Simulation summary

We ran PBE+D3(BJ) on PtSSe (space group C2/m) and found that its cell volume per atom is 19 A^3/atom.

When InGa4As5 (space group I-4) is calculated with DFT-PBEsol, the cell volume per atom is 24 A^3/atom.

When WMoN2 (space group Amm2) is calculated with DFT-r2SCAN, the cell volume per atom is 10 A^3/atom.

When Sc2InAlN4 (space group Pmmm) is calculated with DFT-PBE, the cell volume per atom is 11 A^3/atom.

When Li2TaNbO6 (space group R-3) (+2.4% biaxial strain in the (0001) plane) is calculated with DFT (LDA), the cell volume per atom is 11 A^3/atom.

We ran PET-OMAD-S (machine-learned potential) on Na2PtO2 (space group Immm) (+2.4% biaxial strain in the (001) plane) and found that its cell volume per atom is 14 A^3/atom. In the lab, unstrained Na2PtO2 (Immm) shows a volume of 13.71 Å³/atom (diffraction).

We ran DFT-PBE on Li2ScTaS4 (space group P2/m) (uniaxially strained by +3% along [010]) and found that its cell volume per atom is 17 A^3/atom.

When PbCaHf2O6 (space group I-42m) is calculated with DFT-PBE, the cell volume per atom is 14 A^3/atom.

We ran CHGNet 0.3.0 (machine-learned potential) on CsCl-type LiAu and found that its cell volume per atom is 15 A^3/atom.

When Ge2Sn2S3Se (space group Pm) (at 4 gigapascals) is calculated with optB88-vdW, the cell volume per atom is 23 A^3/atom.

When Mn4Fe4CO (space group Pmmm) is calculated with SevenNet-l3i5 (machine-learned potential) (remark: doubtful: it relaxed to a cell whose proportions differ from the given one's by over 8%), the cell volume per atom is 10 A^3/atom.

We ran MACE-MPA-0 (machine-learned potential) on Pt7Ni (space group P2/m) ((001)-plane biaxial strain: +2%) and found that its cell volume per atom is 15 A^3/atom.